First-principles data

formula  symmetry  case  functional  remark  result  lab value
Ga2AlBN4  P-42m  -  HSE  -  calculated bandgap energy 4.3 eV  -
HfPdCuSi2  I-4m2  -  GGA-PBEsol  -  intrinsic resistivity at 300 K 16 uOhm cm  -
ordered Cs0.75Rb0.25Au  Pm-3m  -  r2SCAN-L  -  atomic volume 48 Å³ per atom  -
Cd3HgSTe3  Pm  at 1.5 GPa  HSE  -  longest center-to-vertex distance in the S coordination polyhedron 2.604 angstrom; relative volume change -3.193 %  -
MgCdPbZnSe4  I-4  -1% uniaxial strain along [110]  HSE12s  -  calculated bandgap energy 1.9 eV  -
In3Ga4As7  R3m  -  TM  doubtful: it includes the strain energy of another functional's geometry  formation energy from the elements -0.2 eV atom⁻¹  -
YSi2  P6/mmm  +1.2% uniaxial strain along [1-100]  r²SCAN  -  atomic volume 19 Å³ per atom  unstrained YSi2 (P6/mmm): volume = 17.71 Å³/atom (diffraction)
1T-hafnium(IV) selenide  -  -  HSE06+D3  -  calculated lowest direct band-gap energy E_dir 2.236 eV  smallest direct gap = 2.02 eV (1T, reflectivity)
Ga5NP4  R3m  -  r²SCAN  without LO-TO splitting  maximum zone-center phonon frequency (no LO-TO splitting) 593 cm⁻¹  -
MgPtPdSn  F-43m  -  r²SCAN  -  formation energy from the elements -0.7 eV atom⁻¹  -
K2HgTe  Fm-3m  -  DFT-LDA  -  average electron effective mass 0.31 m_e  -
AsGa3N4  R3m  constrained to the InGa3N4 lattice  HSE  -  calculated bandgap energy 0.4 eV  -
Ti2Rh  I4/mmm  -0.5% biaxial strain parallel to (100)  HSE  -  electronic DOS in a window of about ±0.2 eV centered on the Fermi energy 0.323 states/eV per atom; mean magnitude of the group velocity on the Fermi surface 5.502 10⁵ m/s; strain-induced change in total energy 0.830 meV per atom; avg. in-plane stress (+ = tension) -1.804 GPa  -
TiWS3Se  P3m1  -  r²SCAN  doubtful: it includes the strain energy of another functional's geometry  formation energy from the elements -1.0 eV atom⁻¹  -
CaTiIr2  P4/mmm  -  GGA-PBEsol  -  C33 230.3 GPa; C44 64.36 GPa; isotropically averaged Drude plasma energy 5.403 eV; basal-plane Drude plasma energy ħω_p 5.176 eV; Drude plasma energy ħω_p along the c axis 5.830 eV; orientationally averaged ρλ figure of merit 12.35 10⁻¹⁶ Ω m²  -
PbAg2Se2  P-3m1  -  PET-OMAD-S (machine-learned potential)  -  formation energy from the elements -0.2 eV atom⁻¹  -